Task: estimate the GGA-PBEsol result for Ba substituting for La in Na2LaO6I [R-3] (1 in 7).
Answer: calculated widest band gap in the vicinity of the Fermi level 2.862 eV and calculated HOMO-LUMO energy gap ΔEHL 0.000 eV

Task: estimate the CAM-B3LYP result for S on the Cl site (site 2 of 2) in rubidium chloride [R3m, no. 160] (doped with 12.5% sulfur) (remark: doubtful).
Answer: calculated widest band gap in the vicinity of the Fermi level 5.182 eV
Measurements on undoped RbCl (rocksalt, Fm-3m) find a band gap of 8.2 eV (80 K, direct, Γ15(3/2)-Γ1 interband threshold, optical absorption).

Task: estimate the B1WC result for the neutral H interstitial in BaTiF5 [C2/c, no. 15] (simulation box of 42 atoms).
Answer: calculated widest band gap in the vicinity of the Fermi level 2.505 eV, calculated HOMO-LUMO energy gap ΔEHL 0.866 eV, net magnetic moment of the simulation cell (spin only) 5 μ_B and largest single-site spin moment (m_max) 0.904 μ_B

Q: What does HLE16 give for a neutral Ge-on-Si antisite defect (next to 4 Sn) in Sn2Ge5Si5 [P-4m2, no. 115] (simulation box of 48 atoms)?
A: The calculated widest band gap in the vicinity of the Fermi level is 0.655 eV and the calculated HOMO-LUMO energy gap ΔEHL is 0.655 eV.

Q: What does evGW0@r2SCAN give for H on the O site (site 2 of 2) in YBiV2O8 [I-4m2, no. 119] (doped with 12.5% hydrogen)?
A: The calculated widest band gap in the vicinity of the Fermi level is 2.946 eV and the calculated HOMO-LUMO energy gap ΔEHL is 2.946 eV.
In experiments on undoped Bi0.5Y0.5VO4 (alloy, I41/amd), the band gap is 2.7 eV (diffuse reflectance onset).

Task: estimate the r²SCAN result for Ga9Al16Pb2P18As9 [Cm, no. 8] (distant dopant pair).
Answer: calculated widest band gap in the vicinity of the Fermi level 0.920 eV and calculated HOMO-LUMO energy gap ΔEHL 0.000 eV

Task: estimate the GGA-PBEsol result for Ta on the vanadium site in Sr2VN3 [C2/c, no. 15] (site fraction 1/4).
Answer: calculated widest band gap in the vicinity of the Fermi level 1.754 eV and calculated HOMO-LUMO energy gap ΔEHL 1.754 eV

Task: estimate the HSE result for Ga8PGeAs5Sb [P1, no. 1] (intermediate pair configuration).
Answer: calculated widest band gap in the vicinity of the Fermi level 0.837 eV and calculated HOMO-LUMO energy gap ΔEHL 0.000 eV

Task: estimate the HSE result for Li2TiF6 [P-31m].
Answer: calculated widest band gap in the vicinity of the Fermi level 6.878 eV and calculated HOMO-LUMO energy gap ΔEHL 6.878 eV

Task: estimate the vdW-DF3-opt1 result for ZnGeSn2O6 [R3, no. 146].
Answer: calculated widest band gap in the vicinity of the Fermi level 1.086 eV and calculated HOMO-LUMO energy gap ΔEHL 1.086 eV

Q: What does DD-r2SCANH give for Al2S2ClBr [Cm, no. 8]?
A: The calculated widest band gap in the vicinity of the Fermi level is 5.790 eV and the calculated HOMO-LUMO energy gap ΔEHL is 5.790 eV.

Task: estimate the r²SCAN result for Ga on the Zn site in zinc telluride [F-43m, no. 216] (doped with 6.25% gallium).
Answer: calculated widest band gap in the vicinity of the Fermi level 1.359 eV and calculated HOMO-LUMO energy gap ΔEHL 0.000 eV
Experimentally, undoped ZnTe (sphalerite, F-43m) has a band gap of 2.2 eV.